First-principles data

FeGeS (P21/c) | DFT-r2SCAN | cell volume per atom 14.0 A^3/atom
Rh-Au-Bi compound RhAu2Bi4 (C2/m) | r²SCAN+rVV10 | cell volume per atom 24.7 A^3/atom
Ba-Sr-Au compound Ba5Sr2Au2 (P-3m1) | DFT-r2SCAN | cell volume per atom 53.2 A^3/atom
Sr4NaSb3O12 (P21/c) | DFT-r2SCAN | cell volume per atom 13.4 A^3/atom
silver rhodium fluoride (AgRhF6) (Fm-3m) | DFT-r2SCAN | cell volume per atom 18.3 A^3/atom
Mg-Pt-In-Al compound Mg4Pt2InAl (P-6m2) | DFT-r2SCAN | cell volume per atom 18.7 A^3/atom
W-Rh-Pt compound W2Rh3Pt3 (Pm) | DFT-r2SCAN | cell volume per atom 14.7 A^3/atom
Hf-Bi compound Hf4Bi3 (I-43d) | DFT-r2SCAN | cell volume per atom 23.9 A^3/atom
TiPmSbO6 (P-31c) | DFT-r2SCAN | cell volume per atom 13.1 A^3/atom
UAcPO2 (Cmcm) | DFT-r2SCAN | cell volume per atom 19.3 A^3/atom
MnS (Amm2) | DFT-r2SCAN | cell volume per atom 21.2 A^3/atom [experiment: MnS (F-43m): volume = 21.95 Å³/atom (diffraction)]
Zr-Nb-Ru compound Zr2Nb2Ru (I4/mmm) | DFT-r2SCAN | cell volume per atom 18.6 A^3/atom
lanthanum ruthenium rhodium phosphide (La2RuRh3P4) (P-4m2) | DFT-r2SCAN | cell volume per atom 16.9 A^3/atom
Gd2RuAl3 (P63/mmc) | DFT-r2SCAN | cell volume per atom 19.5 A^3/atom
YInSe3 (R3m) | r²SCAN+rVV10 | cell volume per atom 28.9 A^3/atom
Y2ZnIn3 (Fmmm) | DFT-r2SCAN | cell volume per atom 23.9 A^3/atom